DFT results

According to r²SCAN, Al₅Cu₂Zr in I4/mmm has a mean atomic volume of 15.0 Å³/atom.

Measurements on B4Nb3 (Immm) find a volume of 10.97 Å³/atom (diffraction). According to r²SCAN, B₄Nb₃ in Immm has a mean atomic volume of 10.5 Å³/atom.

According to r²SCAN, GeNb in P2₁3 has a mean atomic volume of 16.9 Å³/atom.

According to r²SCAN, Al₅CuW₂ in P4/mmm has a mean atomic volume of 14.5 Å³/atom.

According to r²SCAN, Zn4SeS3 in R3m has a mean atomic volume of 20.3 Å³/atom.

At the r²SCAN level, TiTaC2 in P4/mmm shows a mean atomic volume of 10.7 Å³/atom.

In experiments on AsSiTa (P4/nmm), the volume is 16.03 Å³/atom (diffraction). According to r²SCAN, AsSiTa in P4/nmm has a mean atomic volume of 16.1 Å³/atom.

At the r2SCAN+rVV10 level, GeSe₂Sr in Pnma shows a mean atomic volume of 28.1 Å³/atom.

According to r2SCAN+rVV10, ordered Ba₃Sb₀.₅P₁.₅ in I4̄2d has a mean atomic volume of 37.0 Å³/atom.

As measured, TiSi2 (Fddd) has a volume of 14.14 Å³/atom (diffraction). According to r²SCAN, C54 titanium disilicide has a mean atomic volume of 14.0 Å³/atom.

At the r²SCAN level, chalcopyrite ZnSiAs2 in I-42d shows a mean atomic volume of 21.5 Å³/atom.

At the r2SCAN+rVV10 level, ordered Ba₀.₅Ca₀.₅I₂ in P2/c shows a mean atomic volume of 43.4 Å³/atom.

According to r²SCAN, Au₃Ca₂La in P2₁/m has a mean atomic volume of 26.1 Å³/atom.

In experiments on Ba2SiO4 (Pnma), the volume is 15.84 Å³/atom (diffraction). At the r²SCAN level, orthorhombic dibarium silicate shows a mean atomic volume of 16.0 Å³/atom.

When Pb2O3 (P21/c) is measured, the volume is 15.28 Å³/atom (diffraction). At the r²SCAN level, dilead trioxide (Pb₂O₃) in P2₁/c shows a mean atomic volume of 15.6 Å³/atom.

At the r²SCAN level, Ca₂Ga₂S₃Se₂ in Pbca shows a mean atomic volume of 24.8 Å³/atom.

At the r²SCAN level, CaGa₂Pt₄ in I4/mmm shows a mean atomic volume of 16.7 Å³/atom.

At the r²SCAN level, Ca₆O₈Ti in Fm3̄m shows a mean atomic volume of 13.9 Å³/atom.

At the r2SCAN+rVV10 level, Cu₂SnTe₃ in Imm2 shows a mean atomic volume of 28.2 Å³/atom.

Experimentally, MnAlGe (P4/nmm) has a volume of 15.15 Å³/atom (diffraction). According to r²SCAN, Cu2Sb-type manganese aluminum germanide in P4/nmm has a mean atomic volume of 14.8 Å³/atom.

According to r²SCAN, Rh7Ir5 in Cmmm has a mean atomic volume of 13.9 Å³/atom.

According to r²SCAN, Rb2Se2O7 in C2/c has a mean atomic volume of 18.2 Å³/atom.

According to r²SCAN, NbO₆Ti₂ in P4₂/mnm has a mean atomic volume of 10.9 Å³/atom.

According to r2SCAN+rVV10, La2SnSe in I41/amd has a mean atomic volume of 31.9 Å³/atom.

At the r²SCAN level, Mg₃SSe₂ in Cmc2₁ shows a mean atomic volume of 25.0 Å³/atom.

According to r²SCAN, HgNb₆Te₈ in P3̄ has a mean atomic volume of 24.8 Å³/atom.

According to r2SCAN+rVV10, rock-salt lanthanum monobismuthide has a mean atomic volume of 36.4 Å³/atom.

According to r²SCAN, MoPdZr₂ in Fm3̄m has a mean atomic volume of 18.3 Å³/atom.

At the r²SCAN level, Ca₂O₈Pd₃ in R3̄m shows a mean atomic volume of 12.9 Å³/atom.

When AgIn2 (I4/mcm) is measured, the volume is 22.17 Å³/atom (diffraction). At the r²SCAN level, phi-AgIn₂ shows a mean atomic volume of 22.4 Å³/atom.

According to r²SCAN, Al₂OY₄ in I4/mmm has a mean atomic volume of 24.1 Å³/atom.

According to r²SCAN, C₂V₃ in Cmcm has a mean atomic volume of 9.7 Å³/atom.